Calculated properties

rVV10 run on 1T-HfSe2 (space group P-3m1) finished: V/N = 25.8 Å³ per atom
LDA run on Ge2 Mn1 Te4, two-dimensional crystal (remark: doubtful) finished: vacuum work function = 4.93 eV
r²SCAN run on Ge3 Mo5 (space group P6₃/mcm) finished: ΔEf = 0.01 eV per atom
PBEsol run on LaTiO3 (space group P3m1) finished: calculated energy gap = 0.00 eV [experiment: LaTiO3 (Pnma): band gap 0.2 eV (300 K, optical conductivity)]
r2SCAN0 run on Cr2 O3 (space group R3̄c), -3% (0001) biaxial strain finished: calculated energy gap = 5.78 eV [experiment: unstrained Cr2 O3 (eskolaite, R-3c): band gap 3.5 eV]
HSE06@PBE run on Cl3 K2 Na1 (space group P3̄m1), -2.4% (0001) biaxial strain finished: calculated energy gap = 6.32 eV
PBEsol run on TaNbC2 (space group Imm2) (remark: without LO-TO splitting) finished: highest Γ-point phonon frequency = 556 1/cm
r²SCAN run on Cu1 O1 (space group P4₂/mmc) (remark: without LO-TO splitting) finished: highest Γ-point phonon frequency = 537 1/cm [experiment: Cu1 O1 (monoclinic (tenorite), C2/c): highest zone-centre phonon 625 cm⁻¹ (powder, 300 K, Raman spectroscopy)]
PBEsol run on Al2 As1 In1 P2 (space group Imm2) finished: Voigt–Reuss–Hill shear modulus = 38.63 GPa, modulus of elasticity (Hill average) = 98.98 GPa, νH = 0.281, Vickers hardness (empirical model) = 5.834 GPa, longitudinal wave velocity of the polycrystalline aggregate = 5.837 km/s
vdW-DF-C09 run on RuCo7 (space group P4/mmm) (remark: doubtful: it includes the strain energy of another functional's geometry) finished: ΔEf = 0.09 eV per atom
PET-MAD-S 1.6 (machine-learned potential) run on Pb2SnCd2Se5 (space group R3m) finished: V/N = 26.3 Å³ per atom
LDA run on Ni2 Os1 Si1 (space group Fm3̄m), at the lattice parameters of MnNi₂Si finished: near-Fermi-level density of states (DOS, window half-width ≈ 0.2 eV) = 0.962 states/eV per atom, average band velocity magnitude at EF = 2.175 10⁵ m/s, maximum atom-resolved spin moment = 0.000 μB